Computed values

Within r2SCAN meta-GGA, Sc$_2$GaAlN$_4$ [P4/mmm, No. 123] is found to have a mean atomic volume of 10.3 Å³ per atom.
monoclinic Y4AlGaSi4 [C2/m, #12] was studied in r2SCAN+D3(BJ), where its mean atomic volume equals 20.1 Å³ per atom.
DyHBr2 [P63/mmc] was studied in LDA+U, where its mean atomic volume equals 20.6 Å³ per atom.
Within PET-OMat-S (machine-learned potential), Au5Al3 [Cmmm] (remark: doubtful: it relaxed to a cell whose proportions differ from the given one's by over 8%) is found to have a mean atomic volume of 16.9 Å³ per atom.
HfTa2 [P-6m2] was studied in MACE-MPA-0 (machine-learned potential), where its mean atomic volume equals 19.4 Å³ per atom.
Within HSE06 hybrid DFT, InFeB$_2$O$_6$ [R$\bar{3}$, No. 148] (ε_[11$\bar{2}$0] = +1%, uniaxial) (remark: not the ground state) is found to have a mean atomic volume of 9.7 Å³ per atom.
NiIn$_2$ [P4/mmm, No. 123] was studied in r2SCAN meta-GGA, where its mean atomic volume equals 19.5 Å³ per atom.
CsNaPdH$_2$ [I4mm, No. 107] (-0.75% equibiaxial strain in (001)) was studied in DFT-LDA, where its mean atomic volume equals 19.9 Å³ per atom.
SnAlSe [P4/nmm, No. 129] was studied in DFT (PBEsol), where its mean atomic volume equals 23.2 Å³ per atom.
Within HSE06 hybrid DFT, Ga$_6$P$_2$As$_3$Sb [P$\bar{4}$m2, No. 115] (+1% equibiaxial strain in (001)) is found to have a mean atomic volume of 23.2 Å³ per atom.
LiTaO$_2$ [P6$_3$/mmc, No. 194] was studied in DFT-LDA, where its mean atomic volume equals 9.2 Å³ per atom.
Within PET-OMat-S+D3(BJ) (machine-learned potential), scheelite-type hafnium germanate is found to have a mean atomic volume of 10.4 Å³ per atom. When HfGeO4 (I41/a) is measured, the volume is 10.34 Å³/atom (diffraction).
Within HSE06 hybrid DFT, Au$_2$Al$_2$Se$_3$S [P1, No. 1] is found to have a mean atomic volume of 21.2 Å³ per atom.
Within HSE06+D3(BJ), CdAlCl$_4$ [P$\bar{1}$, No. 2] is found to have a mean atomic volume of 26.8 Å³ per atom.
In$_6$P$_3$AsSb$_2$ [P3m1, No. 156] was studied in DFT-LDA, where its mean atomic volume equals 28.2 Å³ per atom.
AuAl [P2$_1$3, No. 198] was studied in HSE06 hybrid DFT, where its mean atomic volume equals 16.6 Å³ per atom.
Within r2SCAN-L, In$_3$AlSb$_3$As [Cm, No. 8] is found to have a mean atomic volume of 32.0 Å³ per atom.
Within PET-MAD-S 1.6 (machine-learned potential), HfZrMo2N4 [P2/m] is found to have a mean atomic volume of 11.1 Å³ per atom.
Within HSE06 hybrid DFT, Zn$_4$SSe$_2$Te [R3m, No. 160] is found to have a mean atomic volume of 19.4 Å³ per atom.
francium astatide [Pm$\bar{3}$m, No. 221] was studied in r2SCAN+D3(BJ)-ATM, where its mean atomic volume equals 53.6 Å³ per atom.
Within HSE03, Pd3Cu [Pmmm] is found to have a mean atomic volume of 14.3 Å³ per atom.
Ra$_2$Mg$_4$Se$_5$S [C2, No. 5] was studied in r2SCAN meta-GGA, where its mean atomic volume equals 26.7 Å³ per atom.
Within DFT (PBEsol), Al$_3$P$_2$Sb [I$\bar{4}$m2, No. 119] (ε_[001] = -1%, uniaxial) is found to have a mean atomic volume of 23.0 Å³ per atom.
Within r2SCAN+rVV10, SnPb$_2$GeSe$_8$ [P2/m, No. 10] is found to have a mean atomic volume of 27.2 Å³ per atom.
Within r2SCAN meta-GGA, SrCuGa$_3$ [I4mm, No. 107] is found to have a mean atomic volume of 19.6 Å³ per atom.
CsTlCu$_2$Br$_3$Cl [P1, No. 1] (+1.2% equibiaxial strain in (001)) was studied in PET-MAD-S 1.6+D3(BJ) (machine-learned potential), where its mean atomic volume equals 32.6 Å³ per atom.
Mg$_2$Sc$_2$S$_2$Se$_3$ [P$\bar{3}$m1, No. 164] was studied in r2SCAN+D3(BJ)-ATM, where its mean atomic volume equals 24.4 Å³ per atom.
thallium fluoride [P4/nmm, No. 129] was studied in r2SCAN+rVV10, where its mean atomic volume equals 20.3 Å³ per atom. Experiment gives TlF (P4/nmm) a volume of 21.91 Å³/atom (diffraction).
Within r2SCAN meta-GGA, PbSi$_2$Ge [Cm, No. 8] is found to have a mean atomic volume of 25.2 Å³ per atom.
Within HSE06 hybrid DFT, beta-Sn [I41/amd] (-0.8% biaxial strain in the (100) plane) is found to have a mean atomic volume of 27.1 Å³ per atom. In experiments on unstrained Sn (I41/amd), the volume is 27.06 Å³/atom (298 K, diffraction).
zirconium disulfide [R$\bar{3}$m, No. 166] (-1% equibiaxial strain in (0001)) was studied in rev-vdW-DF2, where its mean atomic volume equals 22.5 Å³ per atom.
Al$_2$BP$_3$ [Imm2, No. 44] was studied in DFT (PBEsol), where its mean atomic volume equals 17.1 Å³ per atom.